Computed values

rock-salt PbTe (Fm-3m), (110) surface, d_slab = 9.3 Å by HSE06@PBE → computed bandgap 1.4 eV [observed: bulk PbTe (cubic, Fm-3m): band gap = 0.31 eV (298 K)]
TiZrO4 (P21) by GW (G0W0 from PBE) → computed bandgap 4.1 eV [observed: TiZrO4 (alloy, Pbcn): band gap = 3.65 eV (diffuse reflectance at room temperature)]
WZ AlAs, (10-10) surface, d_slab = 17.4 Å by HSE06@PBE → computed bandgap 2.2 eV [observed: bulk AlAs (zincblende, F-43m): band gap = 2.15 eV (300 K, indirect, excitonic gap, photoluminescence)]
W2TeSe3 (P3m1) by HSE06@PBE → computed bandgap 1.3 eV
Li3P (P6/mmm) by DFT-PBEsol → computed bandgap 0.9 eV
Si3Ge2Sn (P3m1), (11-20) surface, 8.1 Å thick hydrogen-passivated film by DFT-PBE → computed bandgap 1.2 eV
MoC (P63/mmc), (10-10) surface, d_slab = 7.5 Å by DFT-PBEsol → computed bandgap 0.0 eV [observed: bulk MoC (phase not stated): band gap = 0 eV (a metal, no gap)]
RhCo (P63/mmc) by WC → computed bandgap 0.0 eV
Cs4SnGeCl12 (R-3m) by DFT-r2SCAN → computed bandgap 2.8 eV
Ge2Sc2S5 (P-3m1), atomically thin sheet, 1 ML by LAK → computed bandgap 1.4 eV
Hf3CoPd2Ge3 (Amm2), (010) surface, d_slab = 17.7 Å by DFT-r2SCAN → computed bandgap 0.0 eV
GaAl3PAs3 (Cm) by HSE06@PBE → computed bandgap 2.1 eV